DFT results

GaAlNSb (Pmm2) by PBE → energy of formation -0.12 eV/atom
AlIn₃N₂As₂ (Pm), -0.75% uniaxial strain along [100] by PBEsol → volume 18.9 Å³/atom
β-BiF₃, -4.5% biaxial strain in the (001) plane by PET-OMAD-S (machine-learned potential) → volume 14.0 Å³/atom; vs experiment: unstrained BiF3 (Fm-3m): volume = 12.10 Å³/atom (295 K, diffraction)
Fe2Mn (I4/mmm), -1.5% uniaxial strain along [110] by MEAM (force field) → energy relative to the unstrained cell 0.326 meV/atom, uniaxial stress, positive in tension -0.528 GPa